{"formula": "orthorhombic SmLaRh2Cu2", "sg": "Imm2, No. 44", "xc": "PET-OMat-S (machine-learned potential)", "atomic volume [Å^3/atom]": 18.2}
{"formula": "CaF2-type NiSi2", "case": "[001] axis strained uniaxially by +1.5%", "xc": "PET-MAD-S 1.6 (machine-learned potential)", "atomic volume [Å^3/atom]": 13.0, "measured": "unstrained NiSi2 (Fm-3m): volume 13.17 Å³/atom (diffraction)"}
{"formula": "hexagonal SnMoSe4", "sg": "P-6m2, No. 187", "xc": "LDA", "atomic volume [Å^3/atom]": 21.7}
{"formula": "trigonal GaAlNP", "sg": "P3m1, No. 156", "xc": "LDA", "atomic volume [Å^3/atom]": 14.8}
{"formula": "hexagonal NbCo6Ge3Si3", "sg": "P6mm, No. 183", "xc": "GGA-PBEsol", "atomic volume [Å^3/atom]": 12.0}
{"formula": "monoclinic TiSnS4", "sg": "Pc, No. 7", "case": "(001)-plane biaxial strain: +1.2%", "xc": "PET-OMat-S (machine-learned potential)", "remark": "doubtful: it relaxed to a cell whose proportions differ from the given one's by over 8%", "atomic volume [Å^3/atom]": 21.7}
{"formula": "hexagonal CuO", "sg": "P6_3/mmc, No. 194", "case": "at 2.5 gigapascals", "xc": "MACE-MPA-0 (machine-learned potential)", "atomic volume [Å^3/atom]": 12.5, "measured": "CuO (C2/c) at ambient pressure: volume 10.13 Å³/atom (diffraction)"}
{"formula": "trigonal InGaPAs", "sg": "P3m1, No. 156", "xc": "PET-OMAD-S (machine-learned potential)", "atomic volume [Å^3/atom]": 24.1}
{"formula": "orthorhombic Ti2TaPd3Ge3", "sg": "Amm2, No. 38", "case": "(100)-plane biaxial strain: +3%", "xc": "GGA-PBE", "atomic volume [Å^3/atom]": 16.2}
{"formula": "WMoSe4", "sg": "P-6m2", "case": "+1% biaxial strain in the (0001) plane", "xc": "r2SCAN+D3(BJ)", "atomic volume [Å^3/atom]": 20.8}
{"formula": "Mn2NiGaAl4", "sg": "Pmmm", "xc": "GGA-PBE", "atomic volume [Å^3/atom]": 13.7}
{"formula": "trigonal GaBNP", "sg": "P3m1, No. 156", "xc": "GGA-PBEsol", "atomic volume [Å^3/atom]": 11.7}
{"formula": "orthorhombic FePO4", "sg": "Cmcm, No. 63", "case": "ferromagnetic", "xc": "r²SCAN", "atomic volume [Å^3/atom]": 10.8, "measured": "FePO4 (P3121): volume 13.94 Å³/atom (diffraction)"}
{"formula": "beta-MnO2", "sg": "P42/mnm", "case": "-0.5% biaxial strain in the (001) plane", "xc": "PET-OMat-S (machine-learned potential)", "atomic volume [Å^3/atom]": 9.7, "measured": "unstrained MnO2 (P42/mnm): volume 9.21 Å³/atom (diffraction)"}
{"formula": "triclinic Li4SnO4", "sg": "P-1, No. 2", "xc": "MACE-MPA-0 (machine-learned potential)", "atomic volume [Å^3/atom]": 10.9}
{"formula": "TiN", "case": "(111)-plane biaxial strain: +0.8%", "xc": "GGA-PBEsol", "atomic volume [Å^3/atom]": 9.4, "measured": "unstrained TiN (Fm-3m): volume 9.49 Å³/atom (diffraction)"}